Computed values

At the PBEsol level, the (001) facet of Ga2Al2SiO8 (space group C2/m) (7.5 Å slab) shows a calculated smallest direct gap of 1.585 eV.
According to PBEsol, the (100) facet of InGaAlN3 (space group P21) (9.8 Å slab) has a VBM depth below vacuum of 5.46 eV.
According to r2SCAN, ordered Cd0.5Zn0.5S0.5Se0.5 (space group R3m) has a calculated maximum bandgap in the neighbourhood of the Fermi energy of 1.066 eV and a calculated E_gap (HOMO-LUMO) of 1.066 eV. In experiments on Cd0.5Zn0.5S0.5Se0.5 (wurtzite, P63mc), the band gap is 2.43 eV (film, 300 K, optical transmission).
According to RPBE, a neutral potassium-site vacancy (next to 2 Cl and 4 I) in ordered KI0.75Cl0.25 (space group Pm-3m) (cell size N_atoms = 32) (remark: doubtful: the moment doesn't fit the electron count, so bands are partly filled on this k-mesh) has a total magnetization of the cell of 0.678 μB and a max. atomic spin moment ms of 0.113 μB.
According to TPSS, Bi substituting for Ti in rock-salt TiN (space group Fm-3m) (1 in 16) (remark: doubtful: it includes the strain energy of another functional's geometry) has a substitutional energy of 8.92 eV.
According to PBEsol, HfTi2N3 (space group I4/mmm) has an electronic density of states near the Fermi level (within about 0.2 eV) of 0.363 states/eV per atom.
According to r2SCAN, the (001) facet of Pt2Mo-type VNi2 (3.8 Å slab) (remark: doubtful: it includes the strain energy of another functional's geometry) has a surface energy per unit area of 3.00 J m⁻².
At the WC level, Ag substituting for Pd in cubic Laves phase SrPd2 (space group Fd-3m) (1 in 16) shows a substitutional energy of 0.56 eV.
At the HSE06@PBE level, the (10-10) facet of layered hexagonal AlN (space group P63/mmc) (5.7 Å slab) shows a VBM depth below vacuum of 5.81 eV. In the lab, AlN (P63mc) shows an ionisation energy of 9.5 eV (air-exposed epitaxial film, unchanged after sputter and anneal, synchrotron ARUPS).
According to PBE, the (111) facet of Al3Zn (space group Pm-3m) (13.9 Å slab) has a surface energy per unit area of 0.73 J m⁻².
At the PBEsol level, the (100) facet of ordered ZnS0.8Te0.2 (space group I-4m2) (7.8 Å slab) (remark: doubtful: the cells may differ in a second way, such as a distortion that only some of them made, so their differences needn't come from the stated change) shows a slab thickness between the outermost nuclei of 6.895 Å.
At the PBE+D3(BJ) level, a sheet of HfSe2 (space group P63/mmc) (4 layers) shows an average distance from each atom to its closest neighbor of 2.690 Å, a distance between the outermost atomic planes of 22.63 Å and a mean interlayer d-spacing of 6.420 Å.
At the PBEsol level, YFeNiSi2 (space group I-4m2) shows a lowest zone-center optical phonon frequency (negative if imaginary) of 174.0 1/cm.
At the PBEsol level, a neutral carbon-site vacancy in Ge5C (space group P3m1) (C-rich case, periodic cell with 24 atoms) shows a formation energy E_f of -2.05 eV.
At the PBE level, the (110) facet of Co3Pd2 (space group I4/mmm) (5.5 Å slab) shows a magnetic moment per atom of 1.27 μB/atom.
At the r2SCAN level, a neutral gallium-site vacancy (site 1 of 2) in Sc3Ga2AlN6 (space group Cm) (supercell size: 36 atoms, reference: pure elements) shows a formation energy E_f of 6.91 eV.
At the PBE level, the (110) facet of cubic VFeSb (10.2 Å slab) (remark: doubtful) shows a calculated bandgap of 0.00 eV.
According to revTPSS, a substitutional lead impurity at the aluminum site (next to 4 Al and 8 Pt) in Pt5Al3 (space group Pbam) (sublattice concentration 1/12) has an electronic density of states near the Fermi level (within about 0.4 eV) of 0.306 states/eV per atom.
According to PBE, the (110) surface of In (space group I4/mmm) (7.3 Å film) has an average distance from each atom to its closest neighbor of 3.330 Å and a slab thickness between the outermost nuclei of 4.789 Å.
At the SevenNet-0 (machine-learned potential) level, the (10-10) surface of FePd (space group R-3m) (4.6 Å film) shows a surface energy per unit area of 1.69 J m⁻².
According to r2SCAN, ordered Hf0.5Zr0.5O2 (space group P21/c) has a calculated smallest direct gap of 4.183 eV.
At the PBEsol level, a substitutional bismuth impurity at the tin site in chalcopyrite ZnSnP2 (sublattice concentration 1/8) shows a substitutional energy of 1.37 eV.
According to PBE, a neutral Se vacancy in Pb2SSe (space group R-3m) (28-atom cell) has an average outward relaxation of the first-neighbor shell around the defect of -0.074 Å and a largest displacement of a host atom of 0.080 Å.
According to rVV10, a sheet of C (space group R-3m) (3 layers) has an average distance from each atom to its closest neighbor of 1.426 Å.
According to WC, the (001) facet of rutile SnO2 (6.4 Å slab) has a VBM depth below vacuum of 6.86 eV. Measurements on SnO2 (P42/mnm) find an ionisation energy of 7.9 eV.
At the PBEsol level, the (010) surface of CdAs (space group Pbca) (3.9 Å film) shows a calculated bandgap of 0.83 eV.
At the PBE+D4 level, the (110) facet of rocksalt LiH (12.6 Å slab) shows an E_vac − E_CBM of 1.22 eV.
At the PBEsol level, the (010) facet of SnSi2Ge3 (space group Cm) (hydrogen-terminated film, 6.1 Å thick) shows a VBM depth below vacuum of 4.65 eV.
According to r2SCAN+rVV10, a two-dimensional crystal of ordered Sn0.25Ge0.75Se (space group P21/m) (number of layers: 2) has an E_vac − E_CBM of 3.71 eV.
At the r2SCAN level, a neutral silicon-site vacancy (site 4 of 10) in GeSi5 (space group Cm) (Ge-rich case, periodic cell with 36 atoms) shows a formation energy E_f of 3.84 eV.
According to PBEsol, the (11-20) facet of CuCrS2 (space group R3m) (6.9 Å slab) has a vacuum work function of 4.88 eV.
According to SevenNet-l3i5 (machine-learned potential), ordered InP0.5Sb0.5 (space group R-3m) has a bulk elastic modulus of 59 GPa.